Within DFT (r2SCAN), PbSiGe₂ (No. 12) (using the SnSiGe₂ cell parameters) (remark: without LO-TO splitting) is found to have a maximum zone-center phonon frequency (no LO-TO splitting) of 397 cm^-1.
Within DFT (PBEsol), Pd₇Cd (No. 225) (+2.4% strain applied along the [110] axis) is found to have a lowest optical-branch frequency at the BZ center (negative for an imaginary mode) of 85.16 cm^-1.
When Si0.5Ge0.5 (diamond-type random alloy, Fd-3m) is measured, the highest zone-centre phonon is 490 cm⁻¹ (film, 300 K, Raman scattering). 2H-SiGe (shear strain of +1.2% between the [11-20] and [0001] directions) was studied in hybrid DFT (HSE06) (remark: without LO-TO splitting), where its maximum zone-center phonon frequency (no LO-TO splitting) equals 420 cm^-1.
Within PBEsol+DMFT, NiRhF₆ (No. 148) (+1.2% (0001) biaxial strain) is found to have a largest local d moment surviving at long times in the paramagnet of 1.892 μ_B and a largest instantaneous d-shell moment m_inst of 1.921 μ_B.
Cs4TlBr5 (I4) (+1% biaxial strain in the (001) plane) was studied in DFT (r2SCAN), where its cell parameter a equals 11.45 Å, its length of lattice vector c equals 7.233 Å, its density equals 3.974 g cm⁻³, its average nearest-neighbor distance ⟨dNN⟩ equals 3.460 Å, its shortest Cs nearest-neighbour distance equals 3.615 Å and its longest Cs bond length in the first coordination shell equals 3.769 Å.
Within rev-vdW-DF2+SOC, CrRh₂Sn (No. 139) (+2% strain applied along the [110] axis) is found to have a magnetic moment of 0.00 μB/atom.
Within DFT (PBEsol), L12 FePd₃ (No. 221) (at 2.5 gigapascals) is found to have an average volume per atom of 13.8 Å³/atom.
europium digermanide (No. 139) was studied in HSE12s, where its calculated VBM–CBM gap equals 0.00 eV.
TaRu₃ (No. 194) was studied in mBEEF, where its calculated VBM–CBM gap equals 0.00 eV.
Zr5TaC2N4 (P-6m2) was studied in OFR2, where its calculated VBM–CBM gap equals 0.00 eV.
Within AM05, WCuAl (P4/nmm) is found to have a near-Fermi-level density of states (DOS, window half-width ≈ 0.4 eV) of 0.417 states/eV per atom.
Within hybrid DFT (HSE06), zinc peroxide (No. 205) (+2% (001) biaxial strain) is found to have a lowest optical-branch frequency at the BZ center (negative for an imaginary mode) of 126.9 cm^-1.
Within r²SCAN+D3(BJ), Pt₄Ag (No. 87) (using the Pt₄Cu cell parameters) is found to have a near-Fermi-level density of states (DOS, window half-width ≈ 0.2 eV) of 1.147 states/eV per atom.
Experiment gives CuBr (F-43m) at ambient pressure a band gap of 2.94 eV (298 K). zinc-blende copper(I) bromide (at 2 gigapascals) was studied in DFT (PBEsol), where its calculated VBM–CBM gap equals 0.50 eV.
Within HSE06+BSE, β-SrGeP₂O₈ (+1% uniaxial deformation along [010], cell otherwise fixed) is found to have a binding energy of the lowest zero-momentum exciton of 1.239 eV, a lowest bright exciton energy of 5.797 eV and a 589 nm refractive index with excitonic contributions included of 1.746.
Within DFT (PBEsol), BaMg₄GeSi₂ (No. 123) is found to have an elastic modulus C33 of 102.0 GPa, an elastic modulus C44 of 47.07 GPa, a Poisson's ratio (Hill) of 0.183, a longitudinal sound velocity vl (polycrystalline) of 5.742 km/s, a speed of sound (shear waves, polycrystal) of 3.577 km/s and a Debye temperature from elastic constants of 415.4 K.
Within DFT (PBEsol), Rb₂MgGeTe₄ (No. 121) (+1.6% (100) biaxial strain) is found to have a calculated minimum vertical band gap of 0.820 eV.
Within HLE17, Y₂Sc₆N (No. 225) is found to have a near-Fermi-level density of states (DOS, window half-width ≈ 0.2 eV) of 1.793 states/eV per atom.
In₅NAs₄ (No. 44) was studied in SCAN+rVV10, where its E_form equals -0.18 eV per atom.
Al₃GaSb₂Bi₂ (No. 42) (-1% strain applied along the [010] axis) was studied in DFT (PBEsol), where its lowest optical-branch frequency at the BZ center (negative for an imaginary mode) equals 44.95 cm^-1.
TaPd2Ni (P4/mmm) (-1.2% biaxial strain in the (001) plane) was studied in DFT (r2SCAN), where its cell parameter a equals 3.784 Å, its length of lattice vector c equals 3.950 Å, its density equals 13.28 g cm⁻³, its average nearest-neighbor distance ⟨dNN⟩ equals 2.676 Å, its shortest Ta nearest-neighbour distance equals 2.676 Å and its longest Ta bond length in the first coordination shell equals 2.735 Å.
In experiments on ZrO2 (monoclinic, P21/c) at ambient pressure, the highest zone-centre phonon is 757 cm⁻¹ (highest Raman-active mode, Raman spectroscopy). Within DFT (PBEsol), anatase-type zirconia (at 12 gigapascals) (remark: without LO-TO splitting) is found to have a maximum zone-center phonon frequency (no LO-TO splitting) of 673 cm^-1.
Within SevenNet-l3i5 (machine-learned potential), SrTeF₆ (No. 12) (remark: doubtful; without LO-TO splitting) is found to have a maximum zone-center phonon frequency (no LO-TO splitting) of 513 cm^-1.
Within DFT (PBEsol), CsHO (No. 36) (using the RbHO cell parameters) is found to have a lowest optical-branch frequency at the BZ center (negative for an imaginary mode) of 79.86 cm^-1, an ε∞ (isotropic average) of 3.454 and an isotropically averaged refractive index n(λ → ∞) of 1.859.